* Ruddlesden-Popper SrLa2Al2O7 [I4/mmm]: DFT (r2SCAN) shear modulus G 97 GPa, E 247 GPa; vs experimental value: shear modulus 100 GPa (polycrystal, 88.1% dense, ultrasonic)
* B8O3S6 [C2], NSP calculation: r²SCAN+rVV10 shear modulus G 30.8 GPa, E 74.8 GPa
* Fe2GaCrO6 [R3]: r²SCAN+U shear modulus G 100 GPa, E 261 GPa
* Ca3YTe4 [C2/m]: DFT (r2SCAN) shear modulus G 29 GPa, E 71 GPa
* Ca5Bi6NiO12Cl6 [Pm]: r²SCAN+rVV10 shear modulus G 22 GPa, E 57 GPa
* CoPd7Be8 [Pm-3m]: DFT (r2SCAN) shear modulus G 86.2 GPa, E 224 GPa
* CoZn2Sn [P42/mnm]: r²SCAN+rVV10 shear modulus G 53 GPa, E 136 GPa
* Li2MnSn3O8 [R-3m]: r²SCAN+U shear modulus G 59 GPa, E 147 GPa